Crystal & Space group & System & Functional & Remark & Result & measured \\
\hline
RhLiNa2H6 & P-3m1, trigonal & - & DD-PBE0 & - & theoretical widest DOS gap near the Fermi level E_F 5.261 eV; theoretical electronic gap between occupied and empty levels 5.261 eV & - \\
AlGaCuHf & Pmmm, orthorhombic & Au_Ga, substituted fraction x = 1/8 & HSE06 hybrid DFT & - & density of states within about 0.4 eV of the Fermi energy 0.304 states/eV per atom & - \\
PuSb & Fm-3m & - & r2SCAN meta-GGA & - & volume 31.7 Å³ per atom & volume 30.39 Å³/atom (diffraction) \\
AuSrP (100) surface & Immm, orthorhombic & thickness t = 6.4 Å & SOGGA & doubtful: it includes the strain energy of another functional's geometry & surface energy 1.03 J/m² & - \\
SrAu3Sn2 & C2/m & (110) surface, 9.2 Å film & HSE06 hybrid DFT & - & density of states within about 0.2 eV of the Fermi energy 0.270 states/eV per atom & - \\
VTa5N10 & Amm2, orthorhombic & - & MACE-MPA-0 (machine-learned potential) & - & E_f -1.02 eV atom⁻¹ & - \\
Hf3Pt2Se10 & C2/m & sheet, 1 layer & rVV10 & - & ionization potential (IP) 5.47 eV & - \\
Sn2Pb5TlS4Se4 & P1, triclinic & dopants on nearby sites & vdW-DF-cx & - & theoretical electronic gap between occupied and empty levels 0.125 eV & - \\
GaNi2La (10-10) surface & P63/mmc, hexagonal & thickness t = 10.8 Å & DFT (PBEsol) & - & surface energy 1.76 J/m² & - \\
CaMnRuSi2 & I-4m2 & (100) surface, 7.9 Å film & r2SCAN meta-GGA & - & density of states within about 0.2 eV of the Fermi energy 0.504 states/eV per atom; spin polarization P close to the Fermi level -32.83 %; maximum local spin moment 3.713 μB & - \\
Cd2Sm & - & film, in (10-10) orientation,, ~9 Å thick, outermost Cd replaced by Ag & DFT (PBEsol) & - & mean nearest-neighbour (NN) spacing 2.928 angstrom; z_max − z_min of the atomic positions 6.867 angstrom; nearest-neighbour separation between a substitutional atom and the host film 2.771 angstrom & - \\
Na3Sr3Sb2Bi & P-62m & (10-10) surface, 21.3 Å film & HSEsol+SOC & - & ionization potential (IP) 2.85 eV & - \\